At the r2SCAN+rVV10 level, SrPbO3 in Pm-3m shows a density of states within about 0.2 eV of the Fermi energy of 0.105 states/eV per atom.
At the r2SCAN level, CaCoAgSi₂ in I4̄m2, No. 119 (same cell size and shape as CaCoCuSi₂) shows a transverse sound velocity vt of the polycrystalline aggregate of 3.655 km/s and a Debye temperature from elastic constants of 487.8 K.
According to WC, Ca₂BiTaO₆ in Amm2, No. 38 has a computed lowest direct bandgap of 3.473 eV.
At the rVV10 level, C₉H₉ClN₂O₂ in P1̄, No. 2 ((001) plane strained biaxially by +2.4%, remaining dimensions unchanged) (remark: doubtful) shows an effective mass of electrons of 2.91 m₀.
According to r2SCAN, HfCoNiSi₃ in R3m, No. 160 (under biaxial strain of +1.5% in the (0001) plane) has a (0001) out-of-plane strain of -1.320 %.
According to PBEsol+DMFT, nickel carbide (Ni₃C) in P6₃22, No. 182 (under biaxial strain of +0.75% in the (101̄0) plane) has a long-time d-shell moment in the paramagnet (maximum over sites) of 0.066 μ_B, an instantaneous d-shell moment (maximum over sites) of 1.055 μ_B and a quasiparticle mass enhancement of 1.375.
According to HSE06, Rb2LiCrI6 in P-3m1 (-2.25% biaxial strain in the (0001) plane) has a computed band gap of 1.8 eV.
At the PET-MAD-S 1.6 (machine-learned potential) level, FeB-type titanium monoboride shows a volume of 11 Å³ per atom. Experiment gives it a volume of 10.67 Å³/atom (diffraction).
At the r2SCAN level, Ta₄N₅ in I4/m, No. 87 (under biaxial strain of -3% in the (100) plane) shows a volume of 11 Å³ per atom.
At the PBEsol level, SnMn4Se2Te3 in I-4m2 shows a volume of 29 Å³ per atom.
According to HSE06, LuAsO₃ in R3m, No. 160 has a volume of 17 Å³ per atom.
At the HSE06 level, Pd₂NiSn₄ in R3̄m, No. 166 (ε_[11̄00] = +1.5%, uniaxial) shows a computed band gap of 0.0 eV.